With DFT (r2SCAN), we obtain for PbVGe2 [P-4m2] (on the lattice of PbSiGe2) a theoretical band gap of 0.00 eV.
Calculations on WSiO4 [Pnna] with DFT (LDA) yield a density of states within about 0.4 eV of the Fermi level of 0.307 states/eV per atom.
With DFT-PBE, we obtain for MnFeNi [Fmm2] a lattice constant a of 3.497 Å, a lattice constant b of 3.575 Å, a lattice constant c of 10.61 Å, a density of 8.483 g/cm³ and a mean distance to the nearest neighbour of 2.470 Å.
With SevenNet-0 (machine-learned potential), we obtain for Ta2O4S [C2/m] (remark: without LO-TO splitting) a highest zone-center phonon of 925 cm-1.
With PBE+D3(BJ), we obtain for MoSSe [P-6m2] (-0.5% uniaxial strain along [11-20]) a volume of 18.4 Å³/atom.
Calculations on antifluorite Mg2Sn [Fm-3m] with DFT (LDA) yield a shear modulus (Hill average) of 30.13 GPa, a Young's modulus (Hill average) of 74.52 GPa, an elastic constant C11 of 81.34 GPa, an elastic constant C12 of 30.08 GPa, an elastic constant C44 of 33.56 GPa and a Poisson's ratio (Hill average) of 0.237. Experiment gives it a shear modulus of 34.2 GPa (single crystal, isotropic average of measured single-crystal elastic constants), a C11 of 82.4 GPa, a C12 of 20.8 GPa and a C44 of 36.6 GPa (sound velocities).
With MACE-MPA-0 (machine-learned potential), we obtain for Sr2AlNbO6 [I4/m] (remark: without LO-TO splitting) a highest zone-center phonon of 792 cm-1.
With HSE06@PBE, we obtain for GeSi2N4 [R3m] (at 8 GPa) a theoretical band gap of 4.01 eV.
Calculations on MgCu2 [I4/mmm] (+3% uniaxial strain along [100]) with PBE+D3(BJ) (remark: doubtful) yield an energy relative to the unstrained cell of -1.171 meV/atom.
With DFT-PBEsol, we obtain for ordered SrZr0.5Ti0.5O3 [I4/m] (remark: doubtful) a hole mass (harmonic mean over directions) of 2.093 m_e.
Calculations on ScInN2 [R-3m] (+4.5% uniaxial strain along [1-100]) with HSE06+D3(BJ) yield a theoretical smallest direct gap of 3.039 eV.
Calculations on AuSn2 [I4/mmm] with DFT-PBEsol yield a volume of 22.9 Å³/atom. In the lab, AuSn2 (Pbca) shows a volume of 23.72 Å³/atom (diffraction).
With PBE+D3(BJ), we obtain for BiVSe4 [P-6m2] a magnetic moment of 0.16 μB/atom.
Calculations on Ga5As3Sb2 [Cm] (-2.25% biaxial strain in the (001) plane) with DFT-PBE yield an energy relative to the unstrained cell of 9.446 meV/atom and a mean in-plane stress, positive in tension of -2.561 GPa.
Calculations on rock-salt NbC [Fm-3m] with DFT (r2SCAN) yield a density of states within about 0.2 eV of the Fermi level of 0.355 states/eV per atom and a mean Fermi velocity of 8.396 10⁵ m/s.
With DFT (r2SCAN), we obtain for Li6CdCl8 [Fm-3m] (remark: doubtful: it includes the strain energy of another functional's geometry) a formation energy of -1.92 eV/atom.
Calculations on AuSb2GaTe5 [P-3m1] (P-3m1 order with 33% unlike pairs) with DFT (LDA) yield a density of states within about 0.4 eV of the Fermi level of 0.439 states/eV per atom.
Calculations on SnGe5Se2Te4 [Cm] with DFT (LDA) yield a hole mass (harmonic mean over directions) of 0.144 m_e.
Calculations on Sb2PI [P3m1] (at 6 GPa) with r2SCAN+D3(BJ) yield a change in volume of -11.20 %.
Calculations on B2 AlRu with DFT-PBEsol yield a bulk modulus of 219 GPa. Experiment gives it a bulk modulus of 208 GPa (polycrystal, experimental column of Table 8).
Calculations on K3Cl2Br [I4/mmm] (+1% uniaxial strain along [110]) with PET-OMAD-S (machine-learned potential) yield a lowest optical phonon at the zone centre (negative if imaginary) of 39.00 cm⁻¹.
With PBE+D3(BJ), we obtain for ordered WS1.5Te0.5 [P3m1] a volume of 18.9 Å³/atom.
Calculations on SiSn [P-3m1] with DFT (r2SCAN) (remark: doubtful: it includes the strain energy of another functional's geometry) yield a formation energy of 0.27 eV/atom.
Calculations on Sb2Se3 [Pnma] (-0.75% uniaxial strain along [010]) with PBE+D3(BJ) yield a longest distance from Sb to its first shell of neighbours of 3.107 Å and a mean transverse strain of 0.252 %.
With DFT-PBEsol, we obtain for HfZrSO [P3m1] a volume of 14.3 Å³/atom.
With MACE-MPA-0 (machine-learned potential), we obtain for MnFeNi6 [P4/mmm] (+2.4% uniaxial strain along [001]) an energy relative to the unstrained cell of 3.780 meV/atom and a uniaxial stress, positive in tension of 4.634 GPa.
Calculations on Pt3NiGe2Si2 [Pm] (+3% biaxial strain in the (100) plane, other dimensions held) with DFT-PBEsol yield a mean distance to the nearest neighbour of 2.433 Å, a shortest distance from Si to its first shell of neighbours of 2.371 Å and a longest distance from Si to its first shell of neighbours of 2.911 Å.
Calculations on FePtB2 [Imma] with DFT-PBE (remark: doubtful: it includes the strain energy of another functional's geometry) yield a formation energy of -0.09 eV/atom.
Calculations on La5Pb3 [P6_3/mcm] with revPBE yield a volume of 36.7 Å³/atom.
Calculations on Li2TiWF12 [R-3m] (-1.5% biaxial strain in the (0001) plane) with DFT (LDA) (remark: doubtful) yield an electron effective mass of 6.36 m_e.
With PET-OMAD-S (machine-learned potential), we obtain for Zr3TiN4 [Pmmm] (-1.6% biaxial strain in the (010) plane) a volume of 10.9 Å³/atom.
Calculations on cubic V4GaS8 (+2.4% uniaxial strain along [001]) with DFT-PBE yield a volume of 17.9 Å³/atom. In the lab, unstrained V4GaS8 (F-43m) shows a volume of 17.34 Å³/atom (diffraction).